At the DFT (PBEsol) level, α-strontium metasilicate (remark: without LO-TO splitting) shows a highest-frequency Γ mode without LO–TO splitting of 1122 1/cm. At the MACE-MPA-0 (machine-learned potential) level, intermetallic TiNiGa (space group P-62m) (-0.5% biaxial strain in the (10-10) plane) (remark: without LO-TO splitting) shows a highest-frequency Γ mode without LO–TO splitting of 245 1/cm. According to GFN1-xTB (tight binding), Sn2GeSi2 (space group R-3m) (+1.6% biaxial strain in the (0001) plane) (remark: without LO-TO splitting) has a highest-frequency Γ mode without LO–TO splitting of 350 1/cm. According to DFT (r2SCAN), gallium aluminum arsenide (GaAl2As3) (space group Imm2) (at 2 GPa) (remark: without LO-TO splitting) has a highest-frequency Γ mode without LO–TO splitting of 374 1/cm. According to DFT (PBEsol), aluminium orthovanadate (space group F-43m) (-1% biaxial strain in the (001) plane) (remark: without LO-TO splitting) has a highest-frequency Γ mode without LO–TO splitting of 1023 1/cm. At the MACE-MPA-0 (machine-learned potential) level, SnSiO4 (space group P2221) (remark: without LO-TO splitting) shows a highest-frequency Γ mode without LO–TO splitting of 1001 1/cm. As measured, CuFeO2 (R-3m) has a highest zone-centre phonon of 692 cm⁻¹ (delafossite 3R rhombohedral, single crystal, 300 K, polarized micro-Raman). According to hybrid DFT (HSE06), 3R-copper(I) ferrite (remark: without LO-TO splitting) has a highest-frequency Γ mode without LO–TO splitting of 700 1/cm. In experiments on BiSeBr (Pnma), the highest zone-centre phonon is 180 cm⁻¹ (film, Raman). At the r2SCAN+D3(BJ) level, bismuth selenide bromide (space group P2_1/m) (remark: without LO-TO splitting) shows a highest-frequency Γ mode without LO–TO splitting of 183 1/cm. According to DFT (PBEsol), intermetallic Ti3Co2Ag3 (space group P-62m) (on the lattice of Ti3Co2Cu3) (remark: without LO-TO splitting) has a highest-frequency Γ mode without LO–TO splitting of 302 1/cm. At the DFT (PBEsol) level, SnGeTiO6 (space group P312) (on the lattice of SnGeSiO6) (remark: without LO-TO splitting) shows a highest-frequency Γ mode without LO–TO splitting of 810 1/cm. According to MACE-MPA-0 (machine-learned potential), MgCdZn2Se2S2 (space group C2) (-2.25% biaxial strain in the (001) plane, other dimensions held) (remark: without LO-TO splitting) has a highest-frequency Γ mode without LO–TO splitting of 349 1/cm. At the DFT (r2SCAN) level, hexagonal titanium diboride (+1.2% biaxial strain in the (10-10) plane) (remark: without LO-TO splitting) shows a highest-frequency Γ mode without LO–TO splitting of 893 1/cm.